Calculated properties

With HSE06, we obtain for Na2Al2As3 (space group P21/c, No. 14) (-2.4% biaxial strain in the (010) plane) a lattice parameter along the a axis of 12.81 angstrom, a b of 6.808 angstrom, a cell parameter along the c axis of 14.13 angstrom, a mass per unit volume of 3.502 g cm⁻³, an average nearest-neighbour interatomic distance of 2.582 angstrom and a shortest Al–X distance (X in the first shell) of 2.440 angstrom. In the lab, Na2Al2As3 (P21/c) shows a = 13.114, b = 6.71, c = 14.448 Å (diffraction structure determination, on the paper's own axes).
With r²SCAN, we obtain for InAl3P3Sb (space group Pmm2, No. 25) (+2% uniaxial strain along [001]) a lattice parameter along the a axis of 4.038 angstrom, a b of 4.039 angstrom, a cell parameter along the c axis of 11.74 angstrom, a mass per unit volume of 3.558 g cm⁻³, an average nearest-neighbour interatomic distance of 2.454 angstrom and a shortest Al–X distance (X in the first shell) of 2.403 angstrom.
Calculations on AgC2N3 (space group Pnma, No. 62) (-1.2% biaxial strain in the (100) plane) with r²SCAN yield a lattice parameter along the a axis of 16.19 angstrom, a b of 3.461 angstrom, a cell parameter along the c axis of 6.125 angstrom, a mass per unit volume of 3.365 g cm⁻³, an average nearest-neighbour interatomic distance of 1.340 angstrom and a shortest N–X distance (X in the first shell) of 1.171 angstrom. When AgC2N3 (Pnma) is measured, a = 16.133, b = 3.612, c = 5.983 Å (diffraction, on the paper's own axes).
With HSE06, we obtain for MnAl2SnO6 (space group R3, No. 146) a lattice parameter along the a axis of 5.066 angstrom, a cell parameter along the c axis of 13.40 angstrom, a mass per unit volume of 5.413 g cm⁻³ and an average nearest-neighbour interatomic distance of 1.912 angstrom.
With r²SCAN, we obtain for CaRhSe3 (space group Cmcm, No. 63) a lattice parameter along the a axis of 3.775 angstrom, a b of 11.67 angstrom, a cell parameter along the c axis of 9.528 angstrom, a mass per unit volume of 6.012 g cm⁻³, an average nearest-neighbour interatomic distance of 2.605 angstrom and a shortest Rh–X distance (X in the first shell) of 2.501 angstrom.
With r²SCAN, we obtain for La8Sb3As2S3 (space group C2/m) (+1% uniaxial strain along [001]) a lattice parameter along the a axis of 15.30 angstrom, a b of 8.788 angstrom, a cell parameter along the c axis of 8.907 angstrom, a mass per unit volume of 5.857 g cm⁻³, an average nearest-neighbour interatomic distance of 3.095 angstrom and a shortest La–X distance (X in the first shell) of 3.055 angstrom.
Calculations on SrMg3PbN4 (space group P1, No. 1) (Cm order with 36% unlike pairs) with HSE06 yield a lattice parameter along the a axis of 12.38 angstrom, a b of 3.487 angstrom, a cell parameter along the c axis of 8.745 angstrom, a mass per unit volume of 5.368 g cm⁻³ and an average nearest-neighbour interatomic distance of 2.144 angstrom.
With HSE06, we obtain for Rb2Cu2STe (space group Amm2) (-1.5% uniaxial strain along [010]) a lattice parameter along the a axis of 5.205 angstrom, a b of 5.234 angstrom, a cell parameter along the c axis of 15.45 angstrom, a mass per unit volume of 3.612 g cm⁻³, an average nearest-neighbour interatomic distance of 2.645 angstrom and a shortest Te–X distance (X in the first shell) of 2.453 angstrom.
With r²SCAN, we obtain for CSi5 (space group C222, No. 21) a lattice parameter along the a axis of 5.061 angstrom, a b of 15.15 angstrom, a cell parameter along the c axis of 5.116 angstrom, a mass per unit volume of 2.582 g cm⁻³, an average nearest-neighbour interatomic distance of 2.101 angstrom and a shortest Si–X distance (X in the first shell) of 1.994 angstrom.
Calculations on La3In2Ga (space group P-3m1, No. 164) (-0.8% biaxial strain in the (11-20) plane) with r²SCAN yield a lattice parameter along the a axis of 5.478 angstrom, a cell parameter along the c axis of 6.716 angstrom, a mass per unit volume of 6.768 g cm⁻³, an average nearest-neighbour interatomic distance of 3.314 angstrom, a shortest In–X distance (X in the first shell) of 3.325 angstrom and a first-shell In bond distance (max.) of 3.938 angstrom.
Calculations on SnPt2S2Se4 (space group P3m1, No. 156) (-1.2% uniaxial strain along [1-100]) with r2SCAN+D3(BJ) yield a lattice parameter along the a axis of 3.670 angstrom, a cell parameter along the c axis of 16.68 angstrom, a mass per unit volume of 7.530 g cm⁻³, an average nearest-neighbour interatomic distance of 2.515 angstrom, a shortest Sn–X distance (X in the first shell) of 2.574 angstrom and a first-shell Sn bond distance (max.) of 2.674 angstrom.
With HSE06, we obtain for KBiSeTe (space group R3m, No. 160) a lattice parameter along the a axis of 4.406 angstrom, a cell parameter along the c axis of 24.06 angstrom, a mass per unit volume of 5.598 g cm⁻³ and an average nearest-neighbour interatomic distance of 3.105 angstrom.
With r2SCAN+D3(BJ), we obtain for TiSe5 (space group Cmcm) (-1.2% biaxial strain in the (010) plane) a lattice parameter along the a axis of 3.520 angstrom, a b of 13.46 angstrom, a cell parameter along the c axis of 11.99 angstrom, a mass per unit volume of 5.179 g cm⁻³, an average nearest-neighbour interatomic distance of 2.487 angstrom and a shortest Ti–X distance (X in the first shell) of 2.609 angstrom.
With r²SCAN, we obtain for MgZr4N5 (space group Immm, No. 71) (-1.5% biaxial strain in the (001) plane) a lattice parameter along the a axis of 3.179 angstrom, a b of 4.466 angstrom, a cell parameter along the c axis of 16.24 angstrom, a mass per unit volume of 6.612 g cm⁻³, an average nearest-neighbour interatomic distance of 2.233 angstrom and a shortest Mg–X distance (X in the first shell) of 2.233 angstrom.
Calculations on C28H20N2O2S2 (space group P21/c, No. 14) with r2SCAN+D3(BJ) yield a lattice parameter along the a axis of 5.511 angstrom, a b of 11.33 angstrom, a cell parameter along the c axis of 17.29 angstrom, a mass per unit volume of 1.510 g cm⁻³, an average nearest-neighbour interatomic distance of 1.174 angstrom and a β angle of the conventional unit cell of 101.6 deg. Measurements on C28H20N2O2S2 (P21/c) find a = 5.572 Å (single crystal, 123 K, single-crystal X-ray diffraction, on the paper's own axes).
Calculations on CSe2 (space group Pnma) with r2SCAN+rVV10 yield a lattice parameter along the a axis of 8.619 angstrom, a b of 6.734 angstrom, a cell parameter along the c axis of 5.915 angstrom, a mass per unit volume of 3.288 g cm⁻³, an average nearest-neighbour interatomic distance of 1.693 angstrom and a smallest separation between any carbon atom and another atom of 1.693 angstrom.
Calculations on Hf4CN3 (space group C2/c, No. 15) with r²SCAN yield a lattice parameter along the a axis of 11.14 angstrom, a b of 6.427 angstrom, a cell parameter along the c axis of 5.560 angstrom, a mass per unit volume of 13.59 g cm⁻³, an average nearest-neighbour interatomic distance of 2.253 angstrom and a β angle of the conventional unit cell of 109.4 deg.
Calculations on TaTiCo2 (space group P4/mmm) (-3% uniaxial strain along [001]) with r²SCAN yield a lattice parameter along the a axis of 4.411 angstrom, a cell parameter along the c axis of 2.749 angstrom, a mass per unit volume of 10.76 g cm⁻³, an average nearest-neighbour interatomic distance of 2.599 angstrom, a shortest Ta–X distance (X in the first shell) of 2.599 angstrom and a first-shell Ta bond distance (max.) of 3.119 angstrom.
With r²SCAN, we obtain for Pb4Ge3Sn (space group Cmm2) (+1% biaxial strain in the (100) plane) a lattice parameter along the a axis of 8.596 angstrom, a b of 9.278 angstrom, a cell parameter along the c axis of 6.780 angstrom, a mass per unit volume of 7.158 g cm⁻³, an average nearest-neighbour interatomic distance of 2.677 angstrom and a shortest Sn–X distance (X in the first shell) of 2.689 angstrom.
With r²SCAN, we obtain for Cd2Hg3ZnS6 (space group Cm, No. 8) a lattice parameter along the a axis of 15.25 angstrom, a b of 4.108 angstrom, a cell parameter along the c axis of 9.827 angstrom, a mass per unit volume of 6.067 g cm⁻³, an average nearest-neighbour interatomic distance of 2.484 angstrom and a β angle of the conventional unit cell of 105.4 deg.
Calculations on SrMoS3 (space group Pm-3m) (at 6 GPa) with r²SCAN yield a lattice parameter along the a axis of 4.665 angstrom, a mass per unit volume of 4.576 g cm⁻³, an average nearest-neighbour interatomic distance of 2.526 angstrom, a shortest Mo–X distance (X in the first shell) of 2.333 angstrom, a first-shell Mo bond distance (max.) of 2.333 angstrom and a ΔV/V_0 of -5.426 %.
Calculations on Ga4N3P (space group Cm) with r²SCAN yield a lattice parameter along the a axis of 12.43 angstrom, a b of 3.357 angstrom, a cell parameter along the c axis of 5.808 angstrom, a mass per unit volume of 5.440 g cm⁻³, an average nearest-neighbour interatomic distance of 2.013 angstrom and a β angle of the conventional unit cell of 117.6 deg.
With r²SCAN, we obtain for YCrO3 (space group Pnma, No. 62) (+0.8% uniaxial strain along [100]) (remark: not the ground state) a lattice parameter along the a axis of 5.592 angstrom, a b of 7.539 angstrom, a cell parameter along the c axis of 5.228 angstrom, a mass per unit volume of 5.693 g cm⁻³, an average nearest-neighbour interatomic distance of 2.037 angstrom and a shortest Y–X distance (X in the first shell) of 2.230 angstrom. When YCrO3 (orthorhombic perovskite, Pnma) is measured, a = 7.533, b = 5.521, c = 5.242 Å (321 K, Pmnb setting, time-of-flight neutron powder diffraction, on the paper's own axes). When unstrained YCrO3 (perovskite, Pnma) is measured, the density is 5.746 g/cm³ (from unit-cell volume).
With r²SCAN, we obtain for TiTaV2O6 (space group R3, No. 146) a lattice parameter along the a axis of 5.137 angstrom, a cell parameter along the c axis of 14.26 angstrom, a mass per unit volume of 6.522 g cm⁻³ and an average nearest-neighbour interatomic distance of 2.002 angstrom.
With r²SCAN, we obtain for Sc8Ru6CoRh (space group Cmmm, No. 65) (+3% uniaxial strain along [010]) a lattice parameter along the a axis of 6.327 angstrom, a b of 13.14 angstrom, a cell parameter along the c axis of 6.338 angstrom, a mass per unit volume of 7.111 g cm⁻³, an average nearest-neighbour interatomic distance of 2.768 angstrom and a shortest Ru–X distance (X in the first shell) of 2.761 angstrom.
With PBEsol, we obtain for Mg2CdZnO4 (space group Pm) (-0.8% uniaxial strain along [100]) a lattice parameter along the a axis of 5.277 angstrom, a b of 3.338 angstrom, a cell parameter along the c axis of 5.833 angstrom, a mass per unit volume of 4.693 g cm⁻³, an average nearest-neighbour interatomic distance of 1.988 angstrom and a shortest Mg–X distance (X in the first shell) of 1.928 angstrom.
Calculations on ScTiTaO6 (space group P-31c, No. 163) with r²SCAN yield a lattice parameter along the a axis of 5.112 angstrom, a cell parameter along the c axis of 9.104 angstrom, a mass per unit volume of 5.959 g cm⁻³ and an average nearest-neighbour interatomic distance of 1.988 angstrom.
Calculations on C8H20Cu2I2N4S4 (space group P-1) with r2SCAN+D3(BJ) yield a lattice parameter along the a axis of 7.372 angstrom, a b of 7.934 angstrom, a cell parameter along the c axis of 9.261 angstrom, a mass per unit volume of 2.346 g cm⁻³, an average nearest-neighbour interatomic distance of 1.286 angstrom and a shortest I–X distance (X in the first shell) of 2.633 angstrom. In experiments on it, a = 7.429, b = 8.076, c = 9.614 Å (single crystal, 296 K, single-crystal X-ray diffraction, on the paper's own axes).
Calculations on Sn4Ge2S3Te3 (space group P2/m, No. 10) (at 4.5 GPa) with r²SCAN yield a lattice parameter along the a axis of 7.189 angstrom, a b of 4.064 angstrom, a cell parameter along the c axis of 10.30 angstrom, a mass per unit volume of 6.062 g cm⁻³, an average nearest-neighbour interatomic distance of 2.799 angstrom and a shortest S–X distance (X in the first shell) of 2.701 angstrom.
With r²SCAN, we obtain for antiperovskite Sc3InN a lattice parameter along the a axis of 4.463 angstrom, a mass per unit volume of 4.924 g cm⁻³, an average nearest-neighbour interatomic distance of 2.417 angstrom, a shortest Sc–X distance (X in the first shell) of 2.232 angstrom and a first-shell Sc bond distance (max.) of 2.232 angstrom. Experiment gives it a = 4.45 Å (powder).
Calculations on In3GaAlSb5 (space group Imm2, No. 44) with r²SCAN yield a lattice parameter along the a axis of 4.519 angstrom, a b of 4.520 angstrom, a cell parameter along the c axis of 32.04 angstrom, a mass per unit volume of 5.329 g cm⁻³ and an average nearest-neighbour interatomic distance of 2.745 angstrom.
Calculations on AsOF (space group P21, No. 4) (+0.5% biaxial strain in the (010) plane) with rev-vdW-DF2 yield a lattice parameter along the a axis of 4.022 angstrom, a b of 4.396 angstrom, a cell parameter along the c axis of 5.661 angstrom, a mass per unit volume of 3.666 g cm⁻³, an average nearest-neighbour interatomic distance of 1.814 angstrom and a shortest F–X distance (X in the first shell) of 1.824 angstrom.